PBE predicts that rhombohedral CoMn₃Y [#166] has a lattice constant a of 8.887 Å and a lattice constant c of 10.63 Å.
PET-MAD-S 1.6 (machine-learned potential) predicts that orthorhombic MoW₂Si₆ [#21] (+0.8% (100) biaxial strain) has an energy relative to the unstrained cell of 2.146 meV/atom and a mean in-plane stress, positive in tension of 3.355 GPa.
PBEsol gives orthorhombic Ti₂Cr₂AgCuS₈ [#44] (under uniaxial strain of +1% in the [100] direction) a net magnetic moment of 0.43 μB per atom.
PBEsol gives Gd2O2Se [P-3m1] (+1.5% uniaxial strain along [0001]) a theoretical band gap of 1.17 eV. Experiment gives unstrained Gd2O2Se (P-3m1) a band gap of 3.6 eV (powder).
MACE-MPA-0 (machine-learned potential) gives cubic ordered RbBr₀.₇₅Cl₀.₂₅ [#229] a volume of 35.6 Å³ per atom.
PBE+D3(BJ) gives NbW3Se8 [Imm2] a lattice constant a of 3.317 Å, a lattice constant b of 25.32 Å, a lattice constant c of 5.745 Å, a density of 8.782 g/cm³, a mean distance to the nearest neighbour of 2.542 Å and a shortest distance from Se to its first shell of neighbours of 2.532 Å.
PBE predicts that monoclinic ZrNiLi₂S₄ [#10] has a volume of 17.4 Å³ per atom.
PBE predicts that tetragonal Fe₂Sr₂OS₂F₂ [#139] has a net magnetic moment of 0.87 μB per atom.
r2SCAN gives gamma-MoC [P-6m2] (-0.5% uniaxial strain along [0001]) a density of states within about 0.2 eV of the Fermi level of 0.199 states/eV per atom, a mean Fermi velocity of 5.834 10⁵ m/s, an energy relative to the unstrained cell of 0.739 meV/atom and a uniaxial stress, positive in tension of -4.131 GPa.
PBE gives monoclinic Ni₂Pt₂GeSi₃ [#6] (-0.8% (010) biaxial strain) a density of states within about 0.2 eV of the Fermi level of 0.269 states/eV per atom.
LDA predicts that a nanosheet of PtSSe (isotropic in-plane strain of +4.8%) (remark: doubtful) has an electron affinity of 5.02 eV.
MACE-MPA-0 (machine-learned potential) predicts that orthorhombic PtRuMn₂Sb₂ [#31] (remark: without LO-TO splitting) has a highest zone-center phonon frequency of 200 cm⁻¹.
HSE06@PBE predicts that SnPbSi2O8 [Imm2] (on the lattice of SnGeSi2O8) has a theoretical smallest direct gap of 4.526 eV.
optB88-vdW predicts that double perovskite WMgBa₂O₆ [#225] (-0.8% (001) biaxial strain) has a theoretical band gap of 2.73 eV.
PBEsol gives orthorhombic Sn₂Cu₃Ag₃ [#25] (+2% (001) biaxial strain) a volume of 16.4 Å³ per atom.
MACE-MPA-0 (machine-learned potential) predicts that tetragonal YSiGeNbS₈ [#119] has a bulk modulus of 63 GPa.